[PBEsol] orthorhombic PtNiGeSi (Pmn2_1), [010] axis strained uniaxially by -3%: density of electronic states g(E) within roughly 0.2 eV on either side of the Fermi level = 0.301 states/eV per atom, E_strained − E_unstrained = 4.961 meV atom⁻¹, longitudinal stress in uniaxial tension (+) or compression (−) = -4.082 GPa
[MS2] α-CsCl: volume per atom = 35.6 Å3/atom [experimental value: volume = 34.84 Å³/atom (diffraction)]
[LAK] orthorhombic TaOS (Pmn2_1), under 3 GPa: density of electronic states g(E) within roughly 0.2 eV on either side of the Fermi level = 0.452 states/eV per atom
[PBE+D3(BJ)] hexagonal MoSeTe (P-6m2): lowest q = 0 optical phonon frequency ν_opt (minus sign if imaginary) = 31.62 1/cm
[PBE+D3] monoclinic BaSnP2O8 (C2/m), [010] axis strained uniaxially by -4.5% (remark: doubtful): directional harmonic mean hole mass ⟨1/mh*⟩⁻¹ = 1.942 m₀
[PBE] orthorhombic Mg5ZnS6 (Cmmm): transverse wave speed cT in a polycrystalline solid = 4.129 km/s, θD from elastic constants = 523.1 K
[LDA] WC-type NbN (P-6m2): volume per atom = 10.7 Å3/atom [experimental value: volume = 10.44 Å³/atom (diffraction)]
[rev-vdW-DF2] β-SnSe, ε_biax = +0.8% in the (010) plane: lattice parameter along the a axis = 4.298 angstrom, length of lattice vector b = 11.74 angstrom, unit-cell edge length c = 4.307 angstrom, calculated density = 6.043 g/cm^3, avg. NN distance rNN = 2.735 angstrom, shortest Sn–neighbor distance in the first coordination shell = 2.735 angstrom [experimental value: unstrained SnSe (orthorhombic distorted rock salt, Pnma): density = 6.18 g/cm³ (300 K)]